When PbMnBaAs (Imm2) is calculated with DFT (PBE), the volume is 28.7 Å³/atom.
When YAlN2 (R-3m) is calculated with rev-vdW-DF2, the volume is 11.6 Å³/atom.
We ran DFT (PBE) on ordered Sc₀.₈₇₅In₀.₁₂₅N (P2/m) (at 12 GPa) and found that its volume is 11.1 Å³/atom.
When NiCo₃Fe₄ (Im3̄m) (under uniaxial strain of +2% in the [111] direction) is calculated with DFT (PBE), the volume is 11.6 Å³/atom.
We ran DFT (PBEsol) on AgCa (Cmcm) and found that its volume is 25.4 Å³/atom. Experimentally, AgCa (Cmcm) has a volume of 27.22 Å³/atom (diffraction).
We ran r²SCAN+rVV10 on Co₃RuSi₈ (C2/m) and found that its volume is 13.0 Å³/atom.
We ran PET-OMat-S (machine-learned potential) on SrIBr (P4/nmm) (at 1.5 GPa) and found that its volume is 37.1 Å³/atom.
We ran DFT (PBE) on cubic lead hafnate (at 5 GPa) and found that its volume is 13.8 Å³/atom. Experimentally, PbHfO3 (Pbam) at ambient pressure has a volume of 14.10 Å³/atom (100 K, diffraction).
We ran PBE+D3(BJ) on SrPbAsBr (Pmm2) and found that its volume is 42.2 Å³/atom.
When MnTi2O4 (Fd-3m) is calculated with PET-OMat-S (machine-learned potential), the volume is 11.6 Å³/atom.
When Ag2Cu2PI (P4mm) is calculated with r2SCAN meta-GGA, the volume is 21.6 Å³/atom.
We ran r²SCAN+rVV10 on GeSSe (P3m1) and found that its volume is 21.4 Å³/atom.
When WSO₆ (P4mm) is calculated with DFT (PBEsol), the volume is 12.0 Å³/atom.
We ran SevenNet-l3i5 (machine-learned potential) on CdPbSiTe₄ (R3m) and found that its volume is 30.5 Å³/atom.
When VTi₂HfO₈ (P2) (under biaxial strain of +0.8% in the (010) plane) is calculated with MACE-MPA-0 (machine-learned potential), the volume is 11.1 Å³/atom.
We ran WC on nickel and found that its volume is 10.4 Å³/atom. Experiment gives it a volume of 10.94 Å³/atom (293 K, diffraction).
We ran revTPSS on indium(III) antimonide (R3̄m) (at 2 GPa) and found that its volume is 25.2 Å³/atom. In the lab, InSb (F-43m) at ambient pressure shows a volume of 34.12 Å³/atom (diffraction).
We ran rigid-ion Morse (force field) on monoclinic zirconium dioxide (P2₁/c) (under biaxial strain of +3% in the (001) plane) and found that its volume is 12.2 Å³/atom. As measured, unstrained ZrO2 (P21/c) has a volume of 11.72 Å³/atom (diffraction).
We ran SevenNet-0 (machine-learned potential) on cubic cesium lead trifluoride (Pm3̄m) and found that its volume is 23.5 Å³/atom. Experiment gives it a volume of 22.12 Å³/atom (diffraction).
When BiTaK₂O₆ (P4/mmm) is calculated with DFT (PBE), the volume is 14.2 Å³/atom.
When GaInNAs (P3m1) is calculated with PET-OMAD-S (machine-learned potential), the volume is 18.9 Å³/atom.
When BST50 (P4mm) is calculated with rSCAN, the volume is 12.4 Å³/atom.
We ran DFT (PBEsol) on MoCd₂SiO₆ (Fm3̄m) and found that its volume is 10.5 Å³/atom.
When MgC2 (I4/mmm) is calculated with PET-OMAD-S (machine-learned potential), the volume is 12.0 Å³/atom.